{"compound": "orthorhombic AgCKO3", "space_group": "Ibca", "method": "r²SCANh", "average volume per atom [Å3/atom]": 14.4, "observed": "volume = 14.58 Å³/atom (293 K, diffraction)"}
{"compound": "rhombohedral Fe17Gd2", "space_group": "R-3m", "method": "DFT-r2SCAN", "average volume per atom [Å3/atom]": 13.8, "observed": "volume = 13.77 Å³/atom (diffraction)"}
{"compound": "hexagonal IK", "space_group": "P63/mmc", "method": "DFT-r2SCAN", "average volume per atom [Å3/atom]": 55.6, "observed": "IK (Fm-3m): volume = 44.09 Å³/atom (diffraction)"}
{"compound": "trigonal Hf2OsTi3", "space_group": "P3112", "method": "DFT-r2SCAN", "average volume per atom [Å3/atom]": 17.8}